Crystal, Symmetry, Theory, Result, lab value
tetragonal CsPb2Cl5, I4/mcm, r2SCAN+rVV10, ω_max(Γ) without LO-TO splitting 220 1/cm; Raman shift of the most intense peak 203 1/cm; absolute Raman efficiency of the dominant line at wavenumbers greater than 50 cm⁻¹ 287.3 10⁻⁹ per cm and steradian; total Raman efficiency S_tot for shifts above 50 cm⁻¹ without LO lines 790.9 10⁻⁹ per cm and steradian; Raman peak area ratio A_strongest/A_total for non-LO modes above 50 cm⁻¹ 36 %, -
BiNbO4, I41/amd, r²SCAN, ω_max(Γ) without LO-TO splitting 876 1/cm; Raman shift of the strongest line from 700 to 1400 cm⁻¹ 876 1/cm; Raman efficiency of the most intense line between 700 and 1400 cm⁻¹ 339.0 10⁻⁹ per cm and steradian; total Raman scattering efficiency in the 700–1400 cm⁻¹ range (excluding LO modes) 525.2 10⁻⁹ per cm and steradian; integrated intensity of the strongest Raman peak between 700 and 1400 cm⁻¹ relative to the whole spectrum 22 %, "BiNbO4 (Pnna): highest zone-centre phonon 894 cm⁻¹ (powder, Raman scattering at room temperature)"
BiCa4Te2I, Cmmm, r2SCAN+rVV10, ω_max(Γ) without LO-TO splitting 222 1/cm, -
CuRuLiSi, F-43m, r²SCAN, ω_max(Γ) without LO-TO splitting 481 1/cm; frequency of the lowest-lying optical mode 194 1/cm; RMS phonon frequency 306 1/cm, -
Au5Ba, P6/mmm, r²SCAN, ω_max(Γ) without LO-TO splitting 159 1/cm; frequency of the lowest-lying optical mode 49 1/cm; frequency of Ba vibrating in phase with its periodic images 77 1/cm, -
CaN2, I4/mmm, r²SCAN, ω_max(Γ) without LO-TO splitting 1525 1/cm; frequency of the lowest-lying optical mode 246 1/cm; RMS phonon frequency 549 1/cm, -
Ti2PbCaO6, Amm2, r²SCAN, ω_max(Γ) without LO-TO splitting 821 1/cm; Raman shift of the strongest line from 120 to 400 cm⁻¹ 291 1/cm; Raman efficiency of the most intense line between 120 and 400 cm⁻¹ 296.4 10⁻⁹ per cm and steradian; total Raman scattering efficiency in the 120–400 cm⁻¹ range (excluding LO modes) 1375.0 10⁻⁹ per cm and steradian; integrated intensity of the strongest Raman peak between 120 and 400 cm⁻¹ relative to the whole spectrum 14 %, -
ordered K0.5Na0.5BO2, R32, r²SCAN, ω_max(Γ) without LO-TO splitting 1585 1/cm, -
Ru3YSi2, P6/mmm, r²SCAN, ω_max(Γ) without LO-TO splitting 439 1/cm; frequency of the lowest-lying optical mode 92 1/cm; frequency of Y vibrating in phase with its periodic images 109 1/cm, -
Ni2YGe2, I4/mmm, r²SCAN, ω_max(Γ) without LO-TO splitting 261 1/cm; frequency of the lowest-lying optical mode 73 1/cm; frequency of Y vibrating in phase with its periodic images 127 1/cm, -
AlAsO4, I-4, r2SCAN+rVV10, ω_max(Γ) without LO-TO splitting 969 1/cm; Raman shift of the strongest line from 120 to 400 cm⁻¹ 382 1/cm; Raman efficiency of the most intense line between 120 and 400 cm⁻¹ 110.1 10⁻⁹ per cm and steradian; total Raman scattering efficiency in the 120–400 cm⁻¹ range (excluding LO modes) 148.9 10⁻⁹ per cm and steradian; integrated intensity of the strongest Raman peak between 120 and 400 cm⁻¹ relative to the whole spectrum 51 %, -
chalcopyrite AlAgS2, I-42d, r²SCAN, ω_max(Γ) without LO-TO splitting 441 1/cm; frequency of the most intense IR-active mode 441 1/cm; fraction of the total IR intensity in the strongest line 38 %; IR intensity of the strongest mode 563 km/mol per formula unit; total integrated infrared absorption intensity per unit volume 17.31 km/mol per Å³, -
alpha-ThC2, C2/c, r²SCAN, ω_max(Γ) without LO-TO splitting 1552 1/cm; frequency of the lowest-lying optical mode 82 1/cm; RMS phonon frequency 587 1/cm, -
Cu2CaP2, I4/mmm, r²SCAN, ω_max(Γ) without LO-TO splitting 373 1/cm; frequency of the lowest-lying optical mode -61 1/cm, -
MnTlTe2, I-4m2, r²SCAN, ω_max(Γ) without LO-TO splitting 224 1/cm; frequency of the lowest-lying optical mode 30 1/cm; frequency of Tl vibrating in phase with its periodic images 27 1/cm, -
Mo2LaTlO8, P4/nnc, r²SCAN, ω_max(Γ) without LO-TO splitting 933 1/cm; Raman shift of the strongest line from 120 to 400 cm⁻¹ 309 1/cm; Raman efficiency of the most intense line between 120 and 400 cm⁻¹ 255.0 10⁻⁹ per cm and steradian; total Raman scattering efficiency in the 120–400 cm⁻¹ range (excluding LO modes) 749.0 10⁻⁹ per cm and steradian; integrated intensity of the strongest Raman peak between 120 and 400 cm⁻¹ relative to the whole spectrum 19 %, -